{"compound": "Co2Pt2Zn", "space_group": "I4/mmm", "system": "double counting: fixed, kelvin: 600", "method": "PBEsol+DMFT at 600 K with a fixed double counting", "magnetic-ion share of the DMFT DOS at the gap edge where that share is smaller (0 if gapless or if a wide band sets the gap) [%]": 0.0}
{"compound": "NaTl₂IrF₆", "space_group": "Fm3̄m, #225", "method": "HSE06", "theoretical Eg [eV]": 3.65}
{"compound": "ErRhGeH", "space_group": "Pnma", "method": "r2SCAN", "formation energy from the elements [eV per atom]": -0.88}
{"compound": "SiHF₃", "space_group": "R3m, #160", "method": "HSE06", "theoretical Eg [eV]": 10.28}
{"compound": "Tb₂Ru₂CuSi", "space_group": "C2/m, #12", "method": "r2SCAN", "ρ_calc [g cm⁻³]": 9.95, "decomposition energy (negative if stable) [meV atom⁻¹]": 60, "density of states at the Fermi level [per eV per atom]": 0.60}
{"compound": "Hf₅Zr₄C", "space_group": "P6₃/mmc, #194", "system": "treated as non-magnetic", "method": "r2SCAN", "atomic volume [Å³ per atom]": 21.1}
{"compound": "CsMnCrI₆", "space_group": "C2, #5", "method": "r²SCAN+U", "total magnetic moment per atom [Bohr magnetons per atom]": 0.89}
{"compound": "Lu₂Te₃", "space_group": "R3̄m, #166", "method": "HSE06", "theoretical smallest valence-to-conduction band separation at the same k-point [eV]": 2.38}
{"compound": "Li₂CuO₂", "space_group": "C2/m, #12", "measured": "Li2CuO2 (Immm): saturation moment per atom = 0.198 μB (single crystal, in a saturating field, 1.45 K, pulsed-field magnetization to 60 T)", "method": "r2SCAN", "total magnetic moment per atom [Bohr magnetons per atom]": 0.00}
{"compound": "TlAlF₄", "space_group": "P4/mmm, #123", "method": "r²SCAN+rVV10", "formation energy from the elements [eV per atom]": -3.28}
{"compound": "rock salt EuS", "measured": "saturation moment per atom = 3.44 μB (NaCl type, 0 K)", "method": "r²SCAN+rVV10", "total magnetic moment per atom [Bohr magnetons per atom]": 3.50}
{"compound": "ordered Cs₀.₅Rb₀.₅I", "space_group": "R3̄m, #166", "method": "r²SCAN+rVV10", "ρ_calc [g cm⁻³]": 3.74, "decomposition energy (negative if stable) [meV atom⁻¹]": 22, "E_coh [eV per atom]": 2.86}
{"compound": "RbGeBr₃", "space_group": "Imma, #74", "method": "r²SCAN+rVV10", "formation energy from the elements [eV per atom]": -1.17}
{"compound": "Mg5Cr2O7", "space_group": "P3m1", "method": "r²SCAN+U", "ρ_calc [g cm⁻³]": 3.99, "decomposition energy (negative if stable) [meV atom⁻¹]": 131, "density of states at the Fermi level [per eV per atom]": 0.16}
{"compound": "HfZr₂TaTe₂", "space_group": "P4mm, #99", "method": "r²SCAN+rVV10", "remark": "the magnetic order is undecided", "total magnetic moment per atom [Bohr magnetons per atom]": 0.00}
{"compound": "stibivanite (VSb₂O₅)", "space_group": "C2/c, #15", "measured": "density = 5.26 g/cm³ (stibivanite-2M, calculated from X-ray cell)", "method": "r2SCAN", "ρ_calc [g cm⁻³]": 5.14, "decomposition energy (negative if stable) [meV atom⁻¹]": -3, "E_coh [eV per atom]": 4.87}